| formula | space group | system | theory | remark | result | lab value |
|---|---|---|---|---|---|---|
| scheelite ZrGeO4 | - | +1.5% biaxial strain in the (001) plane, other dimensions held | rigid-ion Morse (force field) | - | frequency of the lowest Γ-point optical mode (negative values denote imaginary frequencies) 167.0 1/cm | - |
| ordered Rb0.5Na0.5AgSe | P-3m1 | - | HSE06 | - | calculated direct gap E_g,dir 0.949 eV | - |
| Ce4Mn4SiGe3 | I4mm | at 15 GPa | PBEsol | without LO-TO splitting | highest Γ-point phonon frequency 409 1/cm | - |
| MgLiSeI | R3m | - | PBEsol | - | atomic volume 28.4 Å³ per atom | - |
| InNi2PdSb | P3m1 | at 5 GPa | r2SCAN | - | lattice parameter a 4.156 angstrom; c-axis length 5.281 angstrom; density 9.676 g/cm^3; average distance from each atom to its closest neighbor 2.533 angstrom; min. Sb–1NN distance 2.409 angstrom; maximum first-shell Sb–neighbour separation r_max 2.871 angstrom | - |
| Cs2SiCl6 | Fm-3m | - | TASK | doubtful | harmonic average of the effective mass of holes over crystal directions 2.724 mₑ | - |
| post-perovskite MgGeO3 | Cmcm | - | PBEsol | - | atomic volume 9.2 Å³ per atom | MgGeO3 (C2/c): volume = 10.88 Å³/atom (293 K, diffraction) |
| Zr3Mo | Cmmm | on the lattice of Ta3Mo | r2SCAN | - | electron-phonon resistivity at 300 K 38.3 μΩ cm | - |
| ordered Si0.5Sn0.5 | P6_3mc | -1.5% biaxial strain in the (0001) plane | GFN1-xTB (tight binding) | - | E_strain 3.817 meV/atom; avg. in-plane stress (+ = tension) -1.507 GPa | - |
| HfZrTi2Ta4Ge4 | Amm2 | - | rev-vdW-DF2 | - | density of electronic states g(E) within roughly 0.4 eV on either side of the Fermi level 0.562 states/eV per atom | - |
| Al3P2Sb | P3m1 | -0.8% uniaxial strain along [11-20] | HSE06 | - | calculated E_gap 0.76 eV | - |
| Cu2LaSrP2 | P-3m1 | on the lattice of SrLaPt2P2 | HSE06 | - | calculated E_gap 0.00 eV | - |